EAM (force field) predicts that Ta (space group Im-3m) (at 4.5 GPa) has a volume of 17.5 Å³ per atom. As measured, Ta (Im-3m) at ambient pressure has a volume of 18.06 Å³/atom (diffraction).